According to r²SCAN, Ba at the Sr position (BaSr) in Sr$_2$CaInN (space group P4/mmm, #123) (1 in 12) has a substitution energy of 0.4 eV.

At the r²SCAN level, InNiO3 (space group R3c) shows a lattice constant a of 5.200 Å, a lattice constant c of 13.43 Å, a density of 7.018 g/cm³, a mean distance to the nearest neighbour of 1.975 Å and a shortest distance between two atoms of 1.942 Å.

At the optB88-vdW level, Ca at the Sr position (CaSr) in SrPdSn$_3$ (space group I4mm, #107) (1 in 5) (remark: doubtful: it includes the strain energy of another functional's geometry) shows a substitution energy of 0.5 eV.

According to HSEsol, Mn3Ir2Pt10Ga (space group Pmm2) (far pair) has a density of states within about 0.4 eV of the Fermi level of 0.481 states/eV per atom, a spin polarisation near the Fermi level of 14.73 %, a net spin moment of the cell of 13.38 μB and a largest spin moment on one atom of 4.290 μB.

According to r²SCAN, a neutral vacant Ga site (VGa) (next to 3 Al and 9 Ga) in AgGa$_3$Al (space group P6$_3$mc, #186) (40-atom cell) has a mean outward shift of the defect site's first shell of neighbours of -0.082 Å and a largest shift of a host atom of 0.285 Å.

At the GGA-PBEsol level, the (100) facet of V$_7$Co (space group I4/mmm, #139) (10.3 Å film) shows a work function of 4.8 eV.

At the r2SCAN+rVV10 level, a neutral vacant Te site (VTe) (site 2 of 2) in NbMo$_3$Se$_6$Te$_2$ (space group P3m1, #156) (36-atom cell) shows a density of states within about 0.4 eV of the Fermi level of 0.261 states/eV per atom.

According to vdW-DF-cx, the (110) facet of Co$_2$NiCu$_2$ (space group I4mm, #107) (5.2 Å film) has a density of states within about 0.2 eV of the Fermi level of 1.334 states/eV per atom, a spin polarisation near the Fermi level of -74.10 % and a largest spin moment on one atom of 1.825 μB.

According to r2SCAN+rVV10, a neutral vacant In site (VIn) (site 2 of 5) in MgIn$_{12}$Sn$_3$ (space group P4/mmm, #123) (32-atom cell) has a density of states within about 0.4 eV of the Fermi level of 0.437 states/eV per atom.

At the PET-OMat-S (machine-learned potential) level, V2MoAu (space group P4/mmm) shows a formation energy of 0.0 eV per atom.

At the optPBE-vdW level, a neutral vacant Ba site (VBa) in BaPt$_2$P (space group I4$_1$/amd, #141) (32-atom cell, from the pure elements) (remark: doubtful: it includes the strain energy of another functional's geometry) shows a formation energy of 4.3 eV.

According to HSE, the (001) facet of UPO$_4$Cl (space group Cmcm, #63) (7.0 Å film) has an ionization potential of 6.6 eV.

According to HSEsol, IrIn3 (space group Pnma) has a computed band gap of 0.0 eV. In the lab, IrIn3 (P42/mnm) shows a band gap of 0 eV (metallic, no gap).

According to r2SCAN+SOC, NbW$_2$Mo (space group Fm$\bar{3}$m, #225) has a density of states within about 0.2 eV of the Fermi level of 0.384 states/eV per atom and a mean Fermi velocity of 7.704 10⁵ m/s.

According to r²SCAN, the (10$\bar{1}$0) facet of LiYbCu$_2$P$_2$ (space group P$\bar{3}$m1, #164) (10.2 Å film) (remark: doubtful) has a work function of 5.0 eV.

According to TASK, the (001) facet of Pt$_4$Ag (space group C2/m, #12) (12.0 Å film) has a density of states within about 0.2 eV of the Fermi level of 1.284 states/eV per atom.

According to GGA-PBEsol, Gd at the Zr position (GdZr) in c-Zr$_3$N$_4$ (space group I$\bar{4}$3d, #220) (1 in 12) (remark: doubtful) has a net spin moment of the cell of 6.889 μB and a largest spin moment on one atom of 6.801 μB.

According to MACE-MPA-0 (machine-learned potential), LaFeCoB$_2$ (space group I$\bar{4}$m2, #119) has a volume of 13 Å³ per atom.

At the r2SCAN+rVV10 level, the (100) surface of BaYNO (space group Pca21) (10.7 Å film) shows an electron affinity of 1.4 eV.

According to GGA-PBEsol, a neutral Hf-on-Ir antisite (HfIr) in HfTiFeIr (space group F$\bar{4}$3m, #216) (32-atom cell) has a mean outward shift of the defect site's first shell of neighbours of 0.052 Å and a largest shift of a host atom of 0.055 Å.

According to GGA-PBEsol, the (001) facet of CsYbI$_3$ (space group Pnma, #62) (4.2 Å film) has an electron affinity of 2.7 eV.

At the r2SCAN+D3(BJ) level, a sheet of Sn5S2Se8 (space group C2/m) (2 layers) shows a cleavage energy of 0.3 J/m².

According to r²SCAN, a neutral N vacancy (next to 3 Mo and 3 V) in VMo3N4 (space group P-6m2) (32-atom cell) has a mean outward shift of the defect site's first shell of neighbours of 0.033 Å and a largest shift of a host atom of 0.102 Å.

At the HISS level, Be2Nd2SiO7 (space group P-421m) shows a computed band gap of 6.8 eV.